silicon in Ia$\bar{3}$, at 1.5 GPa; MS0; volume: 18 Å³ per atom [experiment: Si (Ia-3) at ambient pressure: volume = 18.26 Å³/atom (diffraction)]
K$_2$NaInI$_4$ in P2/m, +1.5% uniaxial strain along [010]; DFT (r2SCAN); lowest zone-centre optic mode frequency (negative when imaginary): 27.17 cm⁻¹; one-third of the trace of the high-frequency dielectric tensor: 3.463; mean long-wavelength refractive index: 1.861